First-principles data

PBEsol predicts that ordered In₀.₇₅Ga₀.₂₅As (Amm2) has a unit cell dimension a of 4.235 Å, a b lattice parameter of 10.46 Å, a c-axis lattice parameter of 10.22 Å, a density of 5.240 g/cc, a mean nearest-neighbor separation of 2.551 Å and a minimum first-shell coordination distance d_min of As of 2.502 Å.
HSE06 gives ordered Cd₀.₅Zn₀.₅S₀.₇₅Se₀.₂₅ (R3m) a unit cell dimension a of 4.041 Å, a c-axis lattice parameter of 39.87 Å, a density of 4.689 g/cc and a mean nearest-neighbor separation of 2.446 Å.
r2SCAN gives Hf₃MgN₄ (I4/mmm) (+0.75% axial strain in the [001] direction) a unit cell dimension a of 4.458 Å, a c-axis lattice parameter of 9.042 Å, a density of 11.38 g/cc, a mean nearest-neighbor separation of 2.229 Å, a minimum first-shell coordination distance d_min of Mg of 2.229 Å and a first-shell Mg bond distance (max.) of 2.238 Å.
r2SCAN+D3(BJ) predicts that C₁₀H₄F₃NO₂S (P2₁/c) (external pressure of 8 GPa) has a unit cell dimension a of 5.556 Å, a b lattice parameter of 20.50 Å, a c-axis lattice parameter of 7.867 Å, a density of 2.410 g/cc, a mean nearest-neighbor separation of 1.259 Å and a minimum first-shell coordination distance d_min of F of 1.341 Å. When C10H4F3NO2S (P21/c) is measured, a = 6.012 Å (single crystal, 120 K, single-crystal X-ray diffraction, on the paper's own axes).
r2SCAN predicts that CuSrSe₂ (Cmcm) (+1.2% biaxial strain parallel to (001)) has a unit cell dimension a of 4.338 Å, a b lattice parameter of 20.69 Å, a c-axis lattice parameter of 4.766 Å, a density of 4.800 g/cc, a mean nearest-neighbor separation of 2.569 Å and a minimum first-shell coordination distance d_min of Cu of 2.355 Å.
r2SCAN gives V3Mo2Cr4 (P-3m1) (at 20 GPa) a unit cell dimension a of 4.075 Å, a c-axis lattice parameter of 7.521 Å, a density of 8.488 g/cc, a mean nearest-neighbor separation of 2.463 Å, a minimum first-shell coordination distance d_min of Mo of 2.490 Å and a first-shell Mo bond distance (max.) of 2.876 Å.
r2SCAN gives W₃Ta₂C₂N₃ (Amm2) (-3% biaxial strain parallel to (010)) a unit cell dimension a of 2.767 Å, a b lattice parameter of 2.979 Å, a c-axis lattice parameter of 24.59 Å, a density of 16.05 g/cc, a mean nearest-neighbor separation of 2.153 Å and a minimum first-shell coordination distance d_min of N of 2.136 Å.
r2SCAN gives Cu₂Ag₂O₃ (I4₁/amd) (external pressure of 9 GPa) a unit cell dimension a of 5.700 Å, a c-axis lattice parameter of 10.70 Å, a density of 7.470 g/cc, a mean nearest-neighbor separation of 1.932 Å, a minimum first-shell coordination distance d_min of O of 1.872 Å and a first-shell O bond distance (max.) of 2.040 Å. Experimentally, Cu2Ag2O3 (I41/amd) at ambient pressure has a = 5.898, c = 10.714 Å (single crystal, single-crystal X-ray diffraction).
r2SCAN+D3(BJ) gives C₂H₁₂F₆N₆Ti (C2/m) (external pressure of 2 GPa) (remark: doubtful: two programs disagree under rVV10) a unit cell dimension a of 12.77 Å and a b lattice parameter of 7.250 Å.
r2SCAN gives CrMo₂W₂C₅ (Amm2) (-4.5% biaxial strain parallel to (001)) a unit cell dimension a of 2.673 Å, a b lattice parameter of 2.754 Å, a c-axis lattice parameter of 25.56 Å, a density of 11.85 g/cc, a mean nearest-neighbor separation of 2.104 Å and a minimum first-shell coordination distance d_min of C of 2.051 Å.
PBEsol gives CuFe₂Hf₃ (P4/mmm) a unit cell dimension a of 3.102 Å, a c-axis lattice parameter of 9.657 Å, a density of 12.70 g/cc and a mean nearest-neighbor separation of 2.704 Å.
r2SCAN predicts that ordered In₀.₄Al₀.₆P₀.₈Sb₀.₂ (Cm) has a unit cell dimension a of 13.43 Å, a b lattice parameter of 4.089 Å, a c-axis lattice parameter of 9.983 Å, a density of 3.854 g/cc, a mean nearest-neighbor separation of 2.431 Å and a β (conventional cell) of 119.0 degrees.
r2SCAN predicts that BaRu2Ge2 (Fddd) (at 4.5 GPa) has a unit cell dimension a of 6.290 Å, a b lattice parameter of 10.47 Å, a c-axis lattice parameter of 12.59 Å, a density of 7.765 g/cc, a mean nearest-neighbor separation of 2.573 Å and a minimum first-shell coordination distance d_min of Ba of 3.373 Å.
PBEsol gives Eu₂H₃Cl (P3̄m1) (+1.6% biaxial strain parallel to (0001)) a unit cell dimension a of 4.000 Å, a c-axis lattice parameter of 6.486 Å, a density of 6.325 g/cc, a mean nearest-neighbor separation of 2.474 Å, a minimum first-shell coordination distance d_min of Cl of 2.999 Å and a first-shell Cl bond distance (max.) of 3.243 Å.
r2SCAN+rVV10 predicts that NbTlOBr₄ (C2) (+1.6% biaxial strain parallel to (010)) has a unit cell dimension a of 13.28 Å, a b lattice parameter of 3.949 Å, a c-axis lattice parameter of 7.788 Å, a density of 5.401 g/cc, a mean nearest-neighbor separation of 2.448 Å and a minimum first-shell coordination distance d_min of Br of 2.556 Å. Experiment gives NbTlOBr4 (C2) a = 13.049, b = 4.027, c = 7.706 Å (crystal structure determination, on the paper's own axes).
r2SCAN+rVV10 gives Pt₂HfNbS₈ (C2/m) a unit cell dimension a of 23.12 Å, a b lattice parameter of 3.513 Å, a c-axis lattice parameter of 6.106 Å, a density of 6.369 g/cc, a mean nearest-neighbor separation of 2.440 Å and a β (conventional cell) of 105.2 degrees.